Computed values

1. LaNaO6Ti2 (P4/mmm, #123): PBE (remark: doubtful) electron band mass 0.65 m_0
2. LiNaS2 (P6_3/mmc, #194), +3% equibiaxial strain in (0001): PBEsol electron band mass 0.42 m_0
3. KLaO6SrTe (F-43m, #216): HSE06@PBE calculated direct band gap 5.149 eV
4. Ge2CO6 (C2): r2SCAN compression modulus 81 GPa
5. InN4Y3 (Pm-3m, #221), same cell size and shape as Sc3InN4: LDA Hill shear modulus 176.7 GPa, Hill Young's modulus EH 458.8 GPa, C11 786.3 GPa, C12 174.6 GPa, C44 120.3 GPa
6. MoN2Ti (P-6m2, #187), -2.4% axial strain in the [1-100] direction: PET-OMat-S (machine-learned potential) ΔE vs. the undeformed cell 7.791 meV atom⁻¹, uniaxial normal stress (compression negative) -10.67 GPa
7. AlIn3N4 (Cmmm, #65): PBE atomic volume 12.0 Å3/atom
8. AlLaO6ScY (R3, #146): MACE-MPA-0 (machine-learned potential) atomic volume 14.3 Å3/atom
9. zinc-blende AlAs (F-43m), -2% biaxial strain in the (001) plane: GW (G0W0 from LDA) calculated direct band gap 2.682 eV; vs measured: unstrained AlAs (zincblende, F-43m): smallest direct gap = 2.95 eV (300 K)
10. GaS (P6_3mc, #186): PET-OMAD-S (machine-learned potential) (remark: doubtful: it includes the strain energy of another functional's geometry) E_form -0.66 eV atom⁻¹; vs measured: GaS (P63/mmc): formation enthalpy = -50 kcal/mol (298 K)
11. Ag2O3 (Pn-3m, #224): WC electronic DOS in a window of about ±0.2 eV centered on the Fermi energy 0.706 states/eV per atom
12. C15 HfZn2 (Fd-3m, #227): PET-OMat-S (machine-learned potential) (remark: without LO-TO splitting) maximum zone-center phonon frequency (no LO-TO splitting) 275 cm⁻¹
13. Bi3Cu9Mn2 (Amm2, #38): PBE E_form 0.19 eV atom⁻¹
14. Ba2SrHfTi2O9 (Cmmm), -2% biaxial strain in the (001) plane: MACE-MPA-0 (machine-learned potential) atomic volume 13.1 Å3/atom
15. HfZrO4 (P-4m2), -0.8% uniaxial strain along [110]: r2SCAN (remark: doubtful) hole conductivity effective mass (directional harmonic mean) 1.294 m_0
16. B4Fe3Ni (Pm, #6), +1.6% equibiaxial strain in (010): PBE atomic volume 8.1 Å3/atom
17. AlGa2Sb3 (P3m1, #156): r2SCAN softest optical mode frequency at q = 0 (negative if unstable) 31.34 cm⁻¹
18. YAg2 (I4/mmm): PBE atomic volume 21.7 Å3/atom
19. GaSSeTl (P-6m2, #187): PET-OMAD-S+D3(BJ) (machine-learned potential) E_form -0.35 eV atom⁻¹
20. NbW2 (I4/mmm, #139), -0.8% equibiaxial strain in (001): PET-MAD-S 1.6 (machine-learned potential) atomic volume 16.5 Å3/atom
21. V2WMoS8 (P-6m2), -0.75% biaxial strain in the (0001) plane: LDA (remark: doubtful) ΔE vs. the undeformed cell 1.611 meV atom⁻¹, mean in-plane stress (negative in compression) -2.221 GPa
22. C3Nb2Ta (P-3m1, #164), +2.4% axial strain in the [0001] direction: LDA electronic DOS in a window of about ±0.2 eV centered on the Fermi energy 0.342 states/eV per atom
23. hcp Ni: revPBE atomic volume 11.2 Å3/atom; vs measured: Ni (Fm-3m): volume = 10.94 Å³/atom (diffraction)
24. I4Si (P-43m, #215): r2SCAN+D3(BJ) (remark: doubtful) atomic volume 45.3 Å3/atom; vs measured: I4Si (Pa-3): volume = 42.98 Å³/atom (diffraction)